Computed values

DFT-r2SCAN predicts that AlMnHf (Imma, no. 74) has a formation energy of -0.39 eV per atom.
r2SCAN+U predicts that Mn2P5O15 (P2/c, no. 13) has a formation energy of -2.35 eV per atom.
r2SCAN+rVV10 gives ordered K0.5Na0.5Cl (R-3m, no. 166) a formation energy of -2.20 eV per atom.
DFT-r2SCAN gives Ca2SBr2 (P-3m1, no. 164) a formation energy of -2.36 eV per atom.
DFT-r2SCAN predicts that Hf2Y2N3 (C2/m, no. 12) has a formation energy of -1.67 eV per atom.
r2SCAN+rVV10 gives RaSrNBr (R-3m) a formation energy of -1.42 eV per atom.
DFT-r2SCAN predicts that AlNaCs2F6 (Fm-3m, no. 225) has a formation energy of -3.42 eV per atom.
r2SCAN+rVV10 gives Rb3HTe (Pm-3m) a formation energy of -0.86 eV per atom.
DFT-r2SCAN predicts that Ti5Ge3 (P63/mcm) has a formation energy of -0.75 eV per atom. When it is measured, the formation enthalpy is -558 kJ/mol, or -0.723 eV per atom (give or take 0.052, by the third law with an estimated entropy, at 298 K, by Knudsen effusion mass spectrometry).
DFT-r2SCAN predicts that BaSr2O3 (P-3m1) has a formation energy of -2.86 eV per atom.
DFT-r2SCAN predicts that Pd2PtCu (Cmmm) has a formation energy of -0.10 eV per atom.
r2SCAN+rVV10 gives SnCd2Se4 (I-4, no. 82) a formation energy of -0.59 eV per atom.